tetragonal Co1 Ta1 V1 [P4/nbm, tetragonal] was studied in r²SCAN, where its volume per atom equals 13.9 Å^3/atom. Within MACE-MPA-0 (machine-learned potential), Fe8Rh3Pd2Ni3 [Amm2] is found to have a volume per atom of 13.0 Å^3/atom. orthorhombic Ge1 O1 Sr3 [Pnma, orthorhombic] (at 6 gigapascals) was studied in PBEsol, where its volume per atom equals 22.9 Å^3/atom. Experiment gives Ge1 O1 Sr3 (Pnma) at ambient pressure a volume of 25.73 Å³/atom (diffraction). Within PBEsol, rhombohedral Ag1 F6 Pt1 [R-3, rhombohedral] (at 8 gigapascals) is found to have a volume per atom of 11.9 Å^3/atom. Within r²SCAN, tetragonal Al1 Nb1 Ti2 [P4/mmm, tetragonal] is found to have a volume per atom of 16.9 Å^3/atom. monoclinic C3 Hf2 Ru2 [C2/m, monoclinic] (+1.5% uniaxial strain parallel to [001]) was studied in r²SCAN, where its volume per atom equals 12.5 Å^3/atom. Within PBEsol, CrCoPt2 [P4/mmm] (remark: doubtful) is found to have a volume per atom of 13.2 Å^3/atom. Experimentally, it has a volume of 13.66 Å³/atom (diffraction). tetragonal Ag1 Cu2 Sb1 Se4 [I-42m, tetragonal] was studied in r²SCAN+D4, where its volume per atom equals 23.8 Å^3/atom. Within r²SCAN, cubic Bi1 In1 Sn1 [P-43m, cubic] is found to have a volume per atom of 31.9 Å^3/atom. Within MS-B86bl, tetragonal Cr1 Mn1 V2 [P4/mmm, tetragonal] is found to have a volume per atom of 11.9 Å^3/atom. orthorhombic Al1 Hf2 Nb1 [Cmcm, orthorhombic] (-1% uniaxial strain parallel to [001]) was studied in r²SCAN, where its volume per atom equals 19.2 Å^3/atom. Within SevenNet-0 (machine-learned potential), rhombohedral Li5 Na1 O6 [R32, rhombohedral] is found to have a volume per atom of 9.6 Å^3/atom. hexagonal Fe3 Sn1 [P63/mmc, hexagonal] was studied in CHGNet 0.3.0 (machine-learned potential), where its volume per atom equals 14.2 Å^3/atom. Experimentally, it has a volume of 13.98 Å³/atom (diffraction). Within HSE06, WCu3Al2 [P63/mmc] is found to have a volume per atom of 13.4 Å^3/atom. L12 FePd3 [Pm-3m] (spins ferromagnetic) was studied in r²SCAN, where its volume per atom equals 14.4 Å^3/atom. Within r²SCAN, tetragonal Fe1 Mn3 Ti4 [I4/mmm, tetragonal] (+1.6% uniaxial strain parallel to [001]) is found to have a volume per atom of 13.0 Å^3/atom. Cd5Hg2Se7 [R3m] was studied in HSE06, where its volume per atom equals 29.2 Å^3/atom. hexagonal neptunium(III) bromide [P63/m, hexagonal] ((0001) in-plane biaxial strain of +0.8%) was studied in HSE06, where its volume per atom equals 30.7 Å^3/atom. When unstrained NpBr3 (P63/m) is measured, the volume is 29.73 Å³/atom (diffraction). MnRhCoGe [F-43m] was studied in LDA, where its volume per atom equals 12.2 Å^3/atom. Within HSE06, tetragonal Ba2 Nb5 O9 [P4/mmm, tetragonal] is found to have a volume per atom of 13.2 Å^3/atom. When it is measured, the volume is 13.29 Å³/atom (diffraction). Within rev-vdW-DF2, 4H(a)-tantalum(IV) selenide ((0001) in-plane biaxial strain of +1.5%) is found to have a volume per atom of 22.4 Å^3/atom. When unstrained TaSe2 (P63/mmc) is measured, the volume is 21.75 Å³/atom (diffraction). Within GFN1-xTB (tight binding), orthorhombic Al2 Ga3 P4 Sb1 [Imm2, orthorhombic] is found to have a volume per atom of 22.9 Å^3/atom. orthorhombic Co6 Fe1 Ni2 [Immm, orthorhombic] was studied in MACE-MPA-0 (machine-learned potential), where its volume per atom equals 11.0 Å^3/atom. Li2CdSiS2Se2 [Cc] (-1.5% biaxial strain in the (001) plane) was studied in r²SCAN, where its volume per atom equals 21.7 Å^3/atom.